Calculated properties

## CuMoCo (space group P4/nmm)
r2SCAN meta-GGA results
density: 9.625 g/cm³
mean distance to the nearest neighbour: 2.463 Å
lattice constant a: 3.032 Å
lattice constant c: 8.201 Å
mean distance from the Co site to its 9 nearest neighbours: 2.533 Å

## CdCa<sub>2</sub>I<sub>2</sub>Br<sub>4</sub> (space group C2/m)
r2SCAN+D3(BJ) results
density: 4.141 g/cm³
mean distance to the nearest neighbour: 2.876 Å
lattice constant a: 15.09 Å
lattice constant b: 4.264 Å
lattice constant c: 9.819 Å
β of the conventional cell: 103.6 °

## ZrHfY<sub>2</sub>N<sub>2</sub>O<sub>4</sub> (space group C2)
r2SCAN meta-GGA results
density: 6.793 g/cm³
mean distance to the nearest neighbour: 2.137 Å
lattice constant a: 9.867 Å
lattice constant b: 5.771 Å
lattice constant c: 5.649 Å
β of the conventional cell: 124.9 °

## chalcopyrite GaCuTe<sub>2</sub> (space group I-42d)
r2SCAN meta-GGA results
density: 5.901 g/cm³
mean distance to the nearest neighbour: 2.590 Å
lattice constant a: 6.032 Å
lattice constant c: 12.02 Å
mean distance from the Te site to its 4 nearest neighbours: 2.609 Å
experiment: density = 5.99 g/cm³ (chalcopyrite), a = 6 Å (chalcopyrite, 300 K)

## BaGeAs2O8 (space group C2/m)
HSE06 hybrid DFT results
density: 4.756 g/cm³
mean distance to the nearest neighbour: 1.786 Å
lattice constant a: 8.183 Å
lattice constant b: 5.327 Å
lattice constant c: 7.836 Å
β of the conventional cell: 94.28 °

## Al2Si (space group P-3m1)
r2SCAN+D3(BJ) results
density: 2.486 g/cm³
mean distance to the nearest neighbour: 2.521 Å
lattice constant a: 3.773 Å
lattice constant c: 4.447 Å
mean distance from the Si site to its 6 nearest neighbours: 2.521 Å

## InNaRb<sub>2</sub>Cl<sub>4</sub> (space group P2/m)
r2SCAN meta-GGA results
density: 2.947 g/cm³
mean distance to the nearest neighbour: 3.062 Å
lattice constant a: 7.668 Å
lattice constant b: 4.468 Å
lattice constant c: 7.845 Å
β of the conventional cell: 109.2 °

## Au2SiS3 (space group Cmc21)
DFT (PBEsol) results
density: 6.198 g/cm³
mean distance to the nearest neighbour: 2.200 Å
lattice constant a: 12.23 Å
lattice constant b: 7.783 Å
lattice constant c: 5.834 Å
mean distance from the Au site to its 4 nearest neighbours: 2.620 Å

## AlAuSiSe<sub>4</sub> (space group I-4)
HSE06 hybrid DFT results
density: 5.542 g/cm³
mean distance to the nearest neighbour: 2.356 Å
lattice constant a: 5.699 Å
lattice constant c: 10.48 Å
mean distance from the Au site to its 4 nearest neighbours: 2.618 Å

## pyrochlore Ti<sub>2</sub>Lu<sub>2</sub>O<sub>7</sub>, [001] axis strained uniaxially by -1%
r2SCAN meta-GGA results
density: 7.447 g/cm³
mean distance to the nearest neighbour: 2.005 Å
shortest distance from Ti to its first shell of neighbours: 1.945 Å
longest distance from Ti to its first shell of neighbours: 1.949 Å
mean transverse strain: 0.253 %
experiment: unstrained Ti2Lu2O7 (Fd-3m): density = 7290 kg/m³

## AuPtCa<sub>2</sub>N (space group P4/mmm)
r2SCAN meta-GGA results
density: 8.406 g/cm³
mean distance to the nearest neighbour: 2.400 Å
lattice constant a: 4.989 Å
lattice constant c: 3.859 Å
mean distance from the Pt site to its 2 nearest neighbours: 1.930 Å

## Sc<sub>3</sub>C<sub>2</sub> (space group R-3c)
r2SCAN meta-GGA results
density: 3.462 g/cm³
mean distance to the nearest neighbour: 2.282 Å
lattice constant a: 5.724 Å
lattice constant c: 16.12 Å
mean distance from the Sc site to its 4 nearest neighbours: 2.318 Å

## Pb2GeSiTe8 (space group C2/m)
r2SCAN meta-GGA results
density: 6.098 g/cm³
mean distance to the nearest neighbour: 2.960 Å
lattice constant a: 17.53 Å
lattice constant b: 8.163 Å
lattice constant c: 5.852 Å
β of the conventional cell: 92.40 °

## ordered Mg<sub>0.5</sub>Zn<sub>0.5</sub>Te (space group P-4m2)
HSE06 hybrid DFT results
density: 4.571 g/cm³
mean distance to the nearest neighbour: 2.718 Å
lattice constant a: 4.444 Å
lattice constant c: 12.69 Å
mean distance from the Mg site to its 4 nearest neighbours: 2.781 Å

## Ni3Sn-type Rh<sub>3</sub>Mo
r2SCAN meta-GGA results
density: 12.00 g/cm³
mean distance to the nearest neighbour: 2.680 Å
lattice constant a: 5.461 Å
lattice constant c: 4.336 Å
mean distance from the Mo site to its 12 nearest neighbours: 2.705 Å
experiment: a = 5.456, c = 4.35 Å (diffraction)

## Ge2SSe3 (space group Pm)
r2SCAN+D3(BJ) results
density: 5.181 g/cm³
mean distance to the nearest neighbour: 2.485 Å
lattice constant a: 6.086 Å
lattice constant b: 3.552 Å
lattice constant c: 6.142 Å
β of the conventional cell: 90.00 °